First-principles data

| Formula | Symmetry | Theory | V/N [Å³/atom] | lab value |
|---|---|---|---|---|
| MnCoRuAs | No. 129 | r²SCAN | 13 | - |
| CaFe2SiO6 | No. 9 | r2SCAN+U | 12 | - |
| LiVF3 | No. 161 | GGA-PBE | 11 | - |
| GdBiCuO4 | No. 63 | r²SCAN | 13 | - |
| potassium hexafluorophosphate (KPF6) | No. 148 | HSE | 17 | KPF6 (Pa-3): volume 14.32 Å³/atom (diffraction) |
| TlTaB2O6 | Pna21 | r²SCAN | 14 | - |
| La2ScGa3 | No. 194 | r²SCAN | 24 | - |
| Na2SrCu2As2 | No. 194 | r²SCAN | 21 | - |